At the PBEsol level, Lu2Sc3In2N7 (space group R3m) (remark: doubtful) shows a static dielectric constant ε_0 of 49.
At the WC level, Co4Ni4As3P (space group I4mm) (remark: doubtful: it includes the strain energy of another functional's geometry) shows an E_f of -0.3 eV/atom.
At the HISS level, Cu3O (space group P-31m) (under 12 GPa pressure) shows a volume of 10 Å³ per atom.
At the PBEsol level, delta′-Ti2N (space group I41/amd) (+1% biaxial strain in the (001) plane) shows a wavenumber of the lowest-lying optical phonon at the Brillouin zone centre (negative if imaginary) of 220.3 cm-1.
At the GW (G0W0 from r2SCAN) level, tetradymite-type Bi2Te2Se (space group R-3m) ([1-100] axis strained uniaxially by -1.5%) shows a calculated band gap of 0.7 eV. When unstrained Bi2Te2Se (kawazulite, rhombohedral tetradymite-type, R-3m) is measured, the band gap is 0.3 eV (single crystal, 295 K, infrared reflectance with Kramers-Kronig analysis).
At the PET-OMat-S (machine-learned potential) level, CaLaYAg (space group P4mm) shows a volume of 31 Å³ per atom.
At the PBEsol level, SrCuGe3 (space group I4mm) (remark: without LO-TO splitting) shows a highest Γ-point phonon frequency of 223 cm-1.
At the PBEsol level, MoB3 (space group R-3m) shows a volume of 9 Å³ per atom.
According to PET-OMAD-S (machine-learned potential), Al4PAsSb2 (space group Amm2) (remark: without LO-TO splitting) has a highest Γ-point phonon frequency of 372 cm-1.
According to PBEsol, V3Sn (space group P4/mmm) has an E_f of -0.1 eV/atom. Measurements on V3Sn (cubic, Pm-3n) find a formation enthalpy of -66.9 kJ/mol (298 K).
At the vdW-DF-cx level, Sc2HfInC (space group P4/mmm) (+1.5% uniaxial strain along [110], other dimensions held) shows a mean density of states in a window of roughly ±0.2 eV centred on E_F of 0.413 states/eV per atom, an energy relative to the unstrained structure of 2.849 meV/atom and a uniaxial stress σ (positive in tension) of 3.279 GPa.
At the r2SCAN+rVV10 level, Li5HF4 (space group R-3m) shows an E_f of -2.7 eV/atom.
At the r2SCAN level, MgZn3Se2Te2 (space group C2) shows a static dielectric constant ε_0 of 9.
At the LDA level, rock-salt CsF (space group Fm-3m) shows an electron effective mass of 0.40 m_0.
According to r2SCAN+SOC, Hg3Zn5S7Se (space group P3m1) has a calculated band gap of 0.7 eV.
At the r2SCAN level, NaLiClI (space group Cc) shows a mass density of 2.624 g/cm3, a mean nearest-neighbour distance of 2.551 Å, an a-axis lattice constant of 8.975 Å, a lattice parameter β (conventional cell) of 124.0 degrees, an average distance from Li to its 2 nearest neighbors of 2.364 Å and an average distance from Na to its 2 nearest neighbors of 2.698 Å.
At the HSE06 level, Ca2Cu4SeS3 (space group Cm) shows a volume of 18 Å³ per atom.
At the r2SCAN level, Ta2Ru3IrAl2 (space group P4mm) shows a volume of 15 Å³ per atom.
At the HSE06 level, PbCd5Se6 (space group C2/m) (same cell size and shape as PbSn5Se6) (remark: doubtful: a control may not isolate what it is meant to, or may not be quite as described) shows a calculated min. direct gap of 1.819 eV.
According to r2SCAN, CuAlTe2 (space group I-42d) has an E_f of -0.4 eV/atom.
At the rVV10 level, Ga2Te2BrI (space group Cm) shows an incompressibility of 18 GPa.
At the HSE12+SOC level, In5ScN6 (space group P31m) shows a calculated min. direct gap of 1.996 eV and a hole eff. mass (directional harmonic avg.) of 0.655 m_0.
According to PBEsol, Sr2ZnO2ClBr (space group I4mm) has a θ_D from elastic constants of 311.0 K.
According to r2SCAN0, AgZn3InS5 (space group P1) has a calculated min. direct gap of 3.429 eV.
At the optB88-vdW level, BaMgAl3 (space group I-4m2) shows an incompressibility of 44 GPa.
According to HSE06, HgCuSe2 (space group P3m1) has a volume of 25 Å³ per atom.
At the HSE06 level, AgCuPbSiTe4 (space group I-4) shows an electron effective mass of 0.88 m_0.
At the PET-OMAD-S (machine-learned potential) level, Hf2RuCu (space group Fm-3m) (+1.6% uniaxial strain along [110]) (remark: without LO-TO splitting) shows a highest Γ-point phonon frequency of 159 cm-1.
According to PBEsol, InAlPSb (space group P2221) has a polycrystalline shear modulus in the Voigt-Reuss-Hill approximation of 29.46 GPa, a Hill Young's modulus E_H of 75.90 GPa, a Poisson's ratio (Voigt–Reuss–Hill average) of 0.288, an empirically estimated Vickers hardness of 4.449 GPa, a speed of sound (longitudinal, polycrystalline) of 4.673 km s⁻¹ and a transverse elastic wave velocity in the polycrystal of 2.550 km s⁻¹.
According to r2SCAN, ordered CdS0.5Te0.5 (space group R3m) has a mass density of 5.306 g/cm3, a mean nearest-neighbour distance of 2.621 Å, an a-axis lattice constant of 4.391 Å, a unit cell dimension c of 21.61 Å and a mean bond length between the Cd site and its 4 nearest neighbours of 2.699 Å.
At the PET-MAD-S 1.6 (machine-learned potential) level, CaLa2SiN (space group P4/mmm) shows a polycrystalline shear modulus in the Voigt-Reuss-Hill approximation of 46.07 GPa, a Hill Young's modulus E_H of 114.1 GPa, a C11 of 145.3 GPa, a C12 of 40.86 GPa, a C13 of 38.80 GPa and a C33 of 129.1 GPa.
At the MACE-MPA-0 (machine-learned potential) level, LaZn2Al2 (space group P4/mmm) shows an E_f of -0.4 eV/atom.